RbMoO(PO4)Cl (P4/nmm): calculated and measured properties

Néel temperature. Calculations give 3.9 K with r2SCAN+U. Measurements give 7.8 K (by heat capacity, on a single crystal).

Lattice constant c. Calculations give 7.514 Å with r2SCAN. Measurements give 7.459 Å (tetragonal, 293 K, single crystal XRD).

Lattice constant a. Calculations give 6.481 Å with r2SCAN. Measurements give 6.459 Å (tetragonal, 293 K, single crystal XRD).